DFT results

SnTiBa₂O₆ (#38), neutral interstitial Cu atom, 30-atom supercell; r2SCAN (remark: doubtful: the moment doesn't fit the electron count, so bands are partly filled on this k-mesh); calculated widest gap near the Fermi level: 1.101 eV; calculated gap between filled and empty levels: 0.000 eV
Zn₂CdTe₃ (#20), Hg atom occupying a Zn lattice site (site 2 of 2), 1 in every 8 substituted; GW (G0W0@PBEsol); calculated widest gap near the Fermi level: 1.518 eV; calculated gap between filled and empty levels: 1.518 eV
MoCaSr₂N₄ (#31), neutral Ca on the Sr site, 32-atom supercell; HSE06; calculated widest gap near the Fermi level: 3.199 eV; calculated gap between filled and empty levels: 3.199 eV
CuCNS (P63mc), Se substituting for N, 1 in 8; PBEsol; calculated widest gap near the Fermi level: 1.024 eV; calculated gap between filled and empty levels: 0.000 eV; vs lab value: undoped CuCNS (P63mc): band gap 3.6 eV